{"compound": "matlockite-type bismuthyl iodide", "system": "two-dimensional structure, 1L", "method": "PBE+D3(BJ)", "conduction band minimum below the vacuum level [eV]": 4.67}
{"compound": "cubic gallium(III) antimonide", "system": "(110)-oriented surface, t_film = 6.4 Å", "method": "DFT-HSE06", "conduction band minimum below the vacuum level [eV]": 4.59, "experimental value": "electron affinity = 4.06 eV (single crystal, (110) face, photoelectric threshold minus gap)"}
{"compound": "zinc-blende Si₀.₅Ge₀.₅", "space_group": "F4̄3m, no. 216", "system": "(110)-oriented surface, 3.9 Å slab, dangling bonds saturated with H", "method": "WC", "conduction band minimum below the vacuum level [eV]": 2.76}
{"compound": "CaF2", "space_group": "Fm-3m", "system": "(111) surface, 12.5 Å film", "method": "DFT-r2SCAN", "conduction band minimum below the vacuum level [eV]": 0.87}
{"compound": "monoclinic gallia", "system": "(100)-oriented surface, t_film = 11.9 Å", "method": "DFT-PBEsol", "conduction band minimum below the vacuum level [eV]": 4.88, "experimental value": "electron affinity = 4 eV (single crystal, (100) face, photoemission spectroscopy)"}
{"compound": "rhombohedral GaAlO₃", "space_group": "R3c, no. 161", "system": "(112̄0)-oriented surface, t_film = 4.9 Å", "method": "HSE06@PBE", "conduction band minimum below the vacuum level [eV]": 4.61}
{"compound": "galena (lead sulphide)", "space_group": "Fm3̄m, no. 225", "system": "(110)-oriented surface, t_film = 8.5 Å", "method": "PW91", "conduction band minimum below the vacuum level [eV]": 3.31, "experimental value": "PbS (Fm-3m): electron affinity = 4.6 eV (300 K)"}
{"compound": "Y₃BiO₄Cl₄", "system": "two-dimensional structure", "method": "DFT-PBE", "remark": "doubtful", "conduction band minimum below the vacuum level [eV]": 2.82}
{"compound": "rhombohedral ordered KCl₀.₅Br₀.₅", "space_group": "R3̄m, no. 166", "system": "(112̄0)-oriented surface, t_film = 6.6 Å", "method": "DFT (LDA)", "conduction band minimum below the vacuum level [eV]": 1.87}
{"compound": "trigonal ordered GaTe₀.₅Se₀.₅", "space_group": "P3̄m1, no. 164", "system": "two-dimensional structure, 1L", "method": "PBE+D4", "remark": "doubtful", "conduction band minimum below the vacuum level [eV]": 3.80}
{"compound": "rhombohedral In₄AlN₂Sb₃", "space_group": "R3m, no. 160", "system": "(112̄0)-oriented surface, t_film = 8.3 Å", "method": "DFT-PBEsol", "conduction band minimum below the vacuum level [eV]": 4.34}
{"compound": "monoclinic Al₄GeO₈", "space_group": "C2/m, no. 12", "system": "(001)-oriented surface, t_film = 22.7 Å", "method": "DFT (LDA)", "conduction band minimum below the vacuum level [eV]": 4.73}
{"compound": "rhombohedral GST-124", "space_group": "R3m, no. 160", "system": "two-dimensional structure, number of layers: 2", "method": "DFT-r2SCAN", "remark": "doubtful", "conduction band minimum below the vacuum level [eV]": 4.11}
{"compound": "P-gold monobromide", "system": "two-dimensional structure, number of layers: 3", "method": "DFT (LDA)", "conduction band minimum below the vacuum level [eV]": 4.07}
{"compound": "orthorhombic Cd₂ZnS₂Se", "space_group": "Imm2, no. 44", "system": "(100)-oriented surface, t_film = 6.1 Å", "method": "PBE+D3(BJ)", "conduction band minimum below the vacuum level [eV]": 3.94}
{"compound": "trigonal Mg₂ZnO₃", "space_group": "P3̄m1, no. 164", "system": "(101̄0)-oriented surface, t_film = 10.4 Å", "method": "DFT-PBE", "conduction band minimum below the vacuum level [eV]": 3.63}
{"compound": "AgCl", "system": "(001) film, about 11 Å thick, with Na for the outermost Ag", "method": "DFT-PBEsol", "conduction band minimum below the vacuum level [eV]": 2.96}
{"compound": "rhombohedral bismuth triselenide", "system": "two-dimensional structure, number of layers: 3", "method": "r2SCAN+D4", "conduction band minimum below the vacuum level [eV]": 5.04}
{"compound": "orthorhombic barium zinc fluoride", "space_group": "Cmc2₁, no. 36", "system": "(110)-oriented surface, t_film = 8.0 Å", "method": "PBE0@PBE", "conduction band minimum below the vacuum level [eV]": 0.85}
{"compound": "alpha-LiFeO2-type lithium indate", "system": "(110)-oriented surface, t_film = 4.6 Å", "method": "HSE06@PBE", "conduction band minimum below the vacuum level [eV]": 3.71}
{"compound": "Si2P2S", "space_group": "Cmc21", "system": "(010) surface, 9.4 Å film", "method": "DFT-PBEsol", "conduction band minimum below the vacuum level [eV]": 4.37}
{"compound": "Bi2Sb2Se3Te3", "system": "sheet", "method": "RPBE+D3", "conduction band minimum below the vacuum level [eV]": 4.51}
{"compound": "monoclinic PtGeO₃", "space_group": "Cc, no. 9", "system": "(010)-oriented surface, t_film = 5.9 Å", "method": "DFT-PBEsol", "conduction band minimum below the vacuum level [eV]": 5.57}
{"compound": "CdHgS2", "space_group": "Pca21", "system": "(100) surface, 10.8 Å film", "method": "HSE06@PBE", "conduction band minimum below the vacuum level [eV]": 4.49}
{"compound": "In2AlGaP4", "space_group": "Cm", "system": "(010) surface, 4.0 Å film", "method": "DFT-PBE", "conduction band minimum below the vacuum level [eV]": 3.64}
{"compound": "trigonal InGaNSb", "space_group": "P3m1, no. 156", "system": "(112̄0)-oriented surface, t_film = 7.8 Å", "method": "DFT-r2SCAN", "conduction band minimum below the vacuum level [eV]": 4.42}
{"compound": "trigonal ordered Mg₀.₂₅Zn₀.₇₅O", "space_group": "P3m1, no. 156", "system": "(112̄0)-oriented surface, t_film = 8.1 Å", "method": "vdW-DF-C09", "conduction band minimum below the vacuum level [eV]": 4.08}
{"compound": "GaAlSbBi", "system": "(11-20) film, about 9 Å thick (on the ordered crystal's own axes), with P for the outermost Bi", "method": "DFT-PBE", "conduction band minimum below the vacuum level [eV]": 4.15}
{"compound": "gamma-TaNO", "system": "(001)-oriented surface, t_film = 6.4 Å", "method": "rev-vdW-DF2", "conduction band minimum below the vacuum level [eV]": 4.29}
{"compound": "rhombohedral Al₂NP", "space_group": "R3m, no. 160", "system": "(112̄0)-oriented surface, t_film = 10.3 Å", "method": "DFT-PBEsol", "conduction band minimum below the vacuum level [eV]": 4.16}
{"compound": "α-GeSe", "space_group": "Pnma", "system": "sheet, 4 layers", "method": "rSCAN", "conduction band minimum below the vacuum level [eV]": 3.77, "experimental value": "GeSe (Pnma): electron affinity = 4.27 eV (ionisation energy less the band gap)"}
{"compound": "monoclinic calcium acetylide-II", "system": "(010)-oriented surface, t_film = 8.2 Å", "method": "DFT-PBE", "conduction band minimum below the vacuum level [eV]": 3.29}